First-principles data

orthorhombic C$_2$F$_3$N (#36), at p = 3 GPa / HSE06+D3 / calculated minimum direct energy gap 8.711 eV
C6Br6 (P21/c) / HSE06+D3 / calculated minimum direct energy gap 3.677 eV / hole eff. mass (directional harmonic avg.) 2.267 m_0
rhombohedral ordered NaMg$_{0.5}$Hg$_{0.5}$F$_3$ (#146) / evGW0@r2SCAN / calculated minimum direct energy gap 6.408 eV
BaNb2O6 (Pmma), -1.2% biaxial strain in the (001) plane / B3LYP / calculated minimum direct energy gap 4.250 eV; vs measured: unstrained BaNb2O6 (C2221): band gap 3.84 eV (powder, diffuse reflectance)